sodium titanium oxide Na<sub>2</sub>Ti<sub>3</sub>O<sub>7</sub> (P2<sub>1</sub>/m, No. 11)
functional: r²SCAN
C<sub>44</sub>: 56.0 GPa
C<sub>55</sub>: 46.6 GPa
C<sub>66</sub>: 36.7 GPa
C<sub>15</sub>: 5.6 GPa
C<sub>25</sub>: 2.2 GPa
C<sub>35</sub>: -19.8 GPa

C<sub>44</sub>H<sub>30</sub>N<sub>4</sub> (P-1, No. 2)
functional: r2SCAN+rVV10
electron effective mass for density of states calculations: 4.7 m_e
effective conduction band density of states (300 K): 2.6e+20 cm^-3
energy of the next conduction band above the lowest one: 0.00 eV
valence-band hole effective mass: 7.4 m_e
hole DOS effective mass: 6.9 m_e
effective density of states for holes at T = 300 K: 4.5e+20 cm^-3

NiCo2O6 (Cmce)
functional: r2SCAN+U+rVV10
mean Ni Bader volume: 6.7 Å^3
mean Co Bader volume: 6.7 Å^3
mean O Bader volume: 11.6 Å^3

CaAg<sub>2</sub>Se<sub>2</sub>O<sub>6</sub> (C2/m, No. 12)
functional: r2SCAN + spin-orbit coupling
SOC-induced valence-band spin splitting: 0.00 meV
valence-band spin-splitting strength α<sub>v</sub>: 0.00 eV Å
conduction band spin-splitting energy: 0.00 meV
SOC-induced spin-splitting parameter α (conduction band): 0.00 eV Å

Ti-Ni-Cu compound TiNi<sub>4</sub>Cu (F-43m, No. 216)
functional: r²SCAN
cell volume per atom: 11.6 Å³ per atom

Sc<sub>7</sub>C<sub>2</sub>Bi<sub>3</sub> (Cmmm, No. 65)
functional: r²SCAN
electron occupation of the 3d subshell per scandium atom: 1.9
normalized first moment of the occupied Sc 3d projected density of states about E<sub>F</sub>: -2.42 eV
electron occupation of the 2p subshell per carbon atom: 3.5
normalized first moment of the occupied C 2p projected density of states about E<sub>F</sub>: -3.08 eV
electron occupation of the 6s subshell per bismuth atom: 1.7
normalized first moment of the occupied Bi 6s projected density of states about E<sub>F</sub>: -11.81 eV

magnesium iridium zinc phosphide Mg<sub>2</sub>Ir<sub>5</sub>ZnP<sub>2</sub> (P4/mbm, No. 127)
functional: r²SCAN
hyperbolic spectral bandwidth Δ(ħω): 0.00 eV
absorptive part ε<sub>2</sub> of the interband dielectric function averaged from 800 to 2500 nm: 38

cesium copper ruthenium chloride Cs<sub>2</sub>CuRuCl<sub>6</sub> (P-3m1, No. 164)
functional: r2SCAN+rVV10
product of resistivity and electron mean free path along the least favourable axis: 807 ×10⁻¹⁶ Ω m²
transport spin polarization: -100 %

potassium sodium cobalt chloride KNaCoCl<sub>4</sub> (P2<sub>1</sub>/m, No. 11)
functional: r2SCAN+U+rVV10
E(VB) − E(VB−1) in the spin channel of the valence-band maximum: 0.00 eV

C10H16CuIN4S2 (C2/c)
functional: r2SCAN+rVV10 shifted to the HSE06 gap
refractive index at 589 nm at 59° to the c axis: 1.69
RI at 589 nm (vibration direction 29° from a): 1.85
refractive index at 589 nm for light polarized along b: 2.03

C<sub>24</sub>H<sub>16</sub>Br<sub>4</sub>Cu<sub>2</sub>FeN<sub>8</sub> (P-1, No. 2)
functional: HSE
calculated E<sub>g</sub> (direct): 3.16 eV
calculated SOC-corrected band gap: 3.12 eV

Y-Ni-Cu compound Y<sub>4</sub>Ni<sub>3</sub>Cu (Pmm2, No. 25)
functional: r²SCAN
intraband plasma frequency: 4.00 eV
RMS Fermi velocity: 4.23 ×10⁵ m/s
resistivity–mean free path product (ρλ): 14.0 ×10⁻¹⁶ Ω m²
minimum plasma energy ħω_p: 2.55 eV
maximum Drude plasma frequency: 4.95 eV
resistivity–mean free path product along the best axis: 9.34 ×10⁻¹⁶ Ω m²

La<sub>5</sub>Ge<sub>5</sub>Si<sub>2</sub> (C2/m, No. 12)
functional: r²SCAN
zz component of the Si electric-field-gradient tensor in its principal axis system: -3.74 ×10²¹ V/m²
quadrupole asymmetry parameter for silicon: 0.36

Hf6RuZn5 (Cmmm), 99Ru Mössbauer spectrum
functional: r²SCAN
Ru Mössbauer isomer shift with respect to ruthenium metal: 0.14 mm/s
Ru quadrupole coupling constant: 0.17 mm/s
zz component of the Ru electric-field-gradient tensor in its principal axis system: 2.17 ×10²¹ V/m²
quadrupole asymmetry parameter for ruthenium: 0.01

Ac2TeS2 (P-3m1)
functional: HSE
calculated electronic band gap: 3.09 eV

Sc<sub>8</sub>GeTe<sub>4</sub>Se<sub>3</sub> (R-3m, No. 166)
functional: r²SCAN
Fermi-level DOS projected onto Sc 3d orbitals (per eV per Sc atom): 0.92
Fermi-level DOS projected onto Ge 4s orbitals (per eV per Ge atom): 0.006
Fermi-level DOS projected onto Ge 4p orbitals (per eV per Ge atom): 0.063
Fermi-level DOS projected onto Te 5s orbitals (per eV per Te atom): 0.004
Fermi-level DOS projected onto Te 5p orbitals (per eV per Te atom): 0.074
Fermi-level DOS projected onto Se 4p orbitals (per eV per Se atom): 0.037

CaV2O4 (R3m)
functional: r2SCAN+U
paramagnetic Curie–Weiss temperature: -77 K
experimental value: CaV2O4 (Pnma): Curie-Weiss temperature -418 K (from the magnetic susceptibility, on a single crystal)

calcium yttrium telluride CaY<sub>2</sub>Te<sub>4</sub> (Imma, No. 74)
functional: r2SCAN+rVV10
zz component of the Ca electric-field-gradient tensor in its principal axis system: -1.09 ×10²¹ V/m²
quadrupole asymmetry parameter for calcium: 0.03
modulus of the calcium nuclear quadrupole coupling e²Qq/h: 1.08 MHz
highest zero-field quadrupole resonance frequency of the Ca nuclei: 0.231 MHz

strontium yttrium sulfide Sr<sub>5</sub>YS<sub>6</sub> (C2/m, No. 12)
functional: r2SCAN+rVV10
mean Bader charge on strontium atoms: 1.47 e
mean Bader charge on yttrium atoms: 1.95 e
mean Bader charge on sulfur atoms: -1.55 e

AuNaSiH<sub>6</sub> (P1, No. 1)
functional: r2SCAN+rVV10
effective mass of holes at 5° to the c-axis: 0.51 m_e
hole effective mass at 4° from the a axis: 2.8 m_e
hole mass 3° off the (010) normal: 24 m_e

Pd-Cu-Ga compound Pd<sub>4</sub>CuGa (Cmmm, No. 65)
functional: r²SCAN
shortest Pd–Cu bond length: 2.57 Å
shortest Pd–Ga bond length: 2.57 Å

FeRhAu (Cmcm)
functional: r²SCAN
unscreened Drude plasma energy: 4.97 eV
lowest of the three principal unscreened plasma energies: 4.67 eV
−ε<sub>1</sub>/ε<sub>2</sub> at 633 nm: 0.21
percentage of solar radiation absorbed by an opaque slab: 35 %
daylight transmission at 10 nm thickness: 20 %
hyperbolic spectral bandwidth Δ(ħω): 0.00 eV

NaLaSn2Se4 (P2/m)
functional: r2SCAN+rVV10
calculated direct gap E<sub>g</sub>,dir with spin-orbit coupling included: 1.11 eV

Er-Au-In compound ErAuIn (P-62m, No. 189)
functional: r²SCAN
mean Er Bader volume: 16.4 Å^3
mean Au Bader volume: 27.8 Å^3
mean In Bader volume: 22.3 Å^3

calcium yttrium manganese oxide CaY<sub>3</sub>Mn<sub>4</sub>O<sub>12</sub> (Pm, No. 6)
functional: r2SCAN+U
Fermi-level DOS projected onto Ca 3d orbitals (per eV per Ca atom): 0.005
Fermi-level DOS projected onto Y 4d orbitals (per eV per Y atom): 0.008
Fermi-level DOS projected onto Mn 3d orbitals (per eV per Mn atom): 0.18
Fermi-level DOS projected onto O 2p orbitals (per eV per O atom): 0.049

CaAgGe (Imm2)
functional: r²SCAN
hyperbolic spectral bandwidth Δ(ħω): 0.00 eV
absorptive part ε<sub>2</sub> of the interband dielectric function averaged from 800 to 2500 nm: 9.9

strontium copper oxide SrCuO<sub>2</sub> (Cmcm, No. 63)
functional: r2SCAN shifted to the HSE06 gap
calculated energy difference ΔE (absorption onset minus band gap): 0.18 eV
direct optical absorption onset E<sub>onset</sub> at 10 μm⁻¹: 3.56 eV
linear absorption coefficient (direct transitions, 589 nm): 0.00 per μm
theoretical maximum power conversion efficiency of a 0.5 μm thick solar cell from direct absorption: 1.2 %

cadmium indium selenide CdIn<sub>2</sub>Se<sub>4</sub> (I-42m, No. 121)
functional: r2SCAN+rVV10
zz component of the Se electric-field-gradient tensor in its principal axis system: -16.1 ×10²¹ V/m²
quadrupole asymmetry parameter for selenium: 0.52

lanthanum silver gold silicide La<sub>2</sub>AgAu<sub>3</sub>Si<sub>4</sub> (P-4m2, No. 115)
functional: r²SCAN
rigidity modulus: 44.6 GPa
tensile modulus: 118 GPa
Poisson's ratio ν: 0.32
volumetric mass density: 9.14 g/cm3
B: 111 GPa
A<sub>U</sub>: 0.20

UHO (F-43m, No. 216)
functional: r²SCAN
magnetic polarization J: 0.86 T
electron spin polarisation at ε<sub>F</sub>: 100 %

cesium protactinium oxide Cs<sub>5</sub>PaO<sub>6</sub> (C2/m, No. 12)
functional: r2SCAN+rVV10
calculated SOC-corrected band gap: 0.00 eV

ZrNiPdAl (P-3m1)
functional: r²SCAN
L*: 72
CIE 1976 a* coordinate: -3
b* coordinate in CIELAB colour space: -3
CIELAB chroma C*: 4